Ru3WO8 (No. 148), +2.4% (0001) biaxial strain by rSCAN -> electronic DOS in a window of about ±0.4 eV centered on the Fermi energy 0.629 states/eV per atom
MnCo2NiAl4 (No. 47), Pmmm atomic arrangement by WC -> electronic DOS in a window of about ±0.4 eV centered on the Fermi energy 0.520 states/eV per atom, spin polarisation in the vicinity of the Fermi level -25.97 %, maximum spin magnetic moment on a single atom 1.296 μ_B
CuFe2Co2Ni7 (P-4m2), +3.38% shear strain between [110] and [001] by PW91 -> electronic DOS in a window of about ±0.4 eV centered on the Fermi energy 0.965 states/eV per atom, spin polarisation in the vicinity of the Fermi level -54.99 %, maximum spin magnetic moment on a single atom 2.659 μ_B
WMoN2 (P3m1), P3m1 order with 6% unlike pairs by PBE -> electronic DOS in a window of about ±0.4 eV centered on the Fermi energy 0.367 states/eV per atom
PbSiCSn (No. 156) by PBE -> electronic DOS in a window of about ±0.4 eV centered on the Fermi energy 0.357 states/eV per atom
MoRuSiGe (Pmm2) by MS2 -> electronic DOS in a window of about ±0.4 eV centered on the Fermi energy 0.675 states/eV per atom
L10 FePd (P4/mmm), spins ferromagnetic by WC -> electronic DOS in a window of about ±0.4 eV centered on the Fermi energy 0.737 states/eV per atom, spin polarisation in the vicinity of the Fermi level -58.54 %, maximum spin magnetic moment on a single atom 2.889 μ_B; vs experimental value: FePd (P4/mmm): ordered moment = 3.01 μB (for Fe, extrapolated from room temperature to 0 K, by neutron diffraction)
InAuS (Cmme) by PBE (remark: doubtful: it relaxed to a cell whose proportions differ from the given one's by over 8%) -> electronic DOS in a window of about ±0.4 eV centered on the Fermi energy 0.209 states/eV per atom
ThC12 (Fm-3m) by PBEsol -> electronic DOS in a window of about ±0.4 eV centered on the Fermi energy 0.258 states/eV per atom
WSiC2 (No. 156) by r²SCAN -> electronic DOS in a window of about ±0.4 eV centered on the Fermi energy 0.384 states/eV per atom
In3Li5O4 (No. 12) by PBE+D3(BJ) -> electronic DOS in a window of about ±0.4 eV centered on the Fermi energy 0.185 states/eV per atom
Ta2WC3 (No. 12), external pressure of 15 GPa by PBE -> electronic DOS in a window of about ±0.4 eV centered on the Fermi energy 0.342 states/eV per atom
NbWS3Se (No. 12), -0.75% (100) biaxial strain by PBE+D3(BJ) (remark: doubtful) -> electronic DOS in a window of about ±0.4 eV centered on the Fermi energy 0.468 states/eV per atom
TaCo3 (No. 166), external pressure of 15 GPa by PBEsol -> electronic DOS in a window of about ±0.4 eV centered on the Fermi energy 0.997 states/eV per atom
Ta5TiC6 (C2/m), +2.4% biaxial strain in the (001) plane by PBE -> electronic DOS in a window of about ±0.4 eV centered on the Fermi energy 0.313 states/eV per atom
NbMoCo10 (No. 148) by PW91 -> electronic DOS in a window of about ±0.4 eV centered on the Fermi energy 1.280 states/eV per atom, spin polarisation in the vicinity of the Fermi level -29.22 %, maximum spin magnetic moment on a single atom 1.089 μ_B
W2SeTe3 (Pm), +1.5% uniaxial strain along [010] by r²SCAN+rVV10 -> electronic DOS in a window of about ±0.4 eV centered on the Fermi energy 0.225 states/eV per atom
K3W4O12 (No. 229), under uniaxial strain of -1% in the [001] direction by r²SCAN -> electronic DOS in a window of about ±0.4 eV centered on the Fermi energy 0.173 states/eV per atom
ordered Ni2Ge0.75Si0.25 (No. 25) by WC -> electronic DOS in a window of about ±0.4 eV centered on the Fermi energy 0.561 states/eV per atom
ordered ScTe0.5Se0.5 (No. 156), under uniaxial strain of -2.25% in the [1-100] direction by optB88-vdW -> electronic DOS in a window of about ±0.4 eV centered on the Fermi energy 0.598 states/eV per atom
TiW2NbS8 (No. 156), under biaxial strain of +2% in the (0001) plane, other dimensions fixed by GFN1-xTB (tight binding) -> electronic DOS in a window of about ±0.4 eV centered on the Fermi energy 0.497 states/eV per atom, elastic strain energy 8.457 meV per atom, ⟨σ_∥⟩ (tension positive) 3.722 GPa
HfWO4 (No. 7), applied [001]–[010] shear of +6.75% by BLYP (remark: doubtful: the average over energy may be far from the value at the Fermi level itself, and can even change the other way) -> electronic DOS in a window of about ±0.4 eV centered on the Fermi energy 0.348 states/eV per atom
beta-Ag2Te (P21/c), -0.75% biaxial strain in the (001) plane by r²SCAN -> electronic DOS in a window of about ±0.4 eV centered on the Fermi energy 0.128 states/eV per atom, elastic strain energy 0.646 meV per atom, ⟨σ_∥⟩ (tension positive) -0.599 GPa
gold dioxide (No. 227), at the lattice parameters of CuO2 by PBE (remark: doubtful) -> electronic DOS in a window of about ±0.4 eV centered on the Fermi energy 0.999 states/eV per atom
Li5Sn7 (No. 107) by PBE -> electronic DOS in a window of about ±0.4 eV centered on the Fermi energy 0.411 states/eV per atom
VFe6Co5 (No. 65), applied [100]–[010] shear of +6.75% by revPBE (remark: doubtful) -> electronic DOS in a window of about ±0.4 eV centered on the Fermi energy 0.772 states/eV per atom, spin polarisation in the vicinity of the Fermi level -43.31 %, maximum spin magnetic moment on a single atom 2.825 μ_B
VAsBr (No. 65), external pressure of 4 GPa by PBE -> electronic DOS in a window of about ±0.4 eV centered on the Fermi energy 0.578 states/eV per atom, maximum spin magnetic moment on a single atom 1.550 μ_B
Ta2NbAl9 (No. 69), +1.6% uniaxial deformation along [001], cell otherwise fixed by PBE -> electronic DOS in a window of about ±0.4 eV centered on the Fermi energy 0.187 states/eV per atom, elastic strain energy 3.633 meV per atom, axial stress under uniaxial loading (tensile positive) 4.556 GPa
Ti8CN3 (No. 21), +3.6% (001) biaxial strain by LDA -> electronic DOS in a window of about ±0.4 eV centered on the Fermi energy 0.519 states/eV per atom, elastic strain energy 29.64 meV per atom, ⟨σ_∥⟩ (tension positive) 10.41 GPa
Pt2S2SeTe (No. 12), under uniaxial strain of +0.5% in the [010] direction by r²SCAN+D3(BJ) -> electronic DOS in a window of about ±0.4 eV centered on the Fermi energy 0.182 states/eV per atom, elastic strain energy 0.262 meV per atom, axial stress under uniaxial loading (tensile positive) 0.525 GPa
KCo2Zn9 (P6/mmm), at 3 GPa by LDA (remark: doubtful: the cell's symmetry or starting geometry may have kept it from a lower structure) -> electronic DOS in a window of about ±0.4 eV centered on the Fermi energy 0.530 states/eV per atom
LiFeMnO4 (Imma) by PBE -> electronic DOS in a window of about ±0.4 eV centered on the Fermi energy 0.534 states/eV per atom, spin polarisation in the vicinity of the Fermi level -45.49 %, maximum spin magnetic moment on a single atom 2.711 μ_B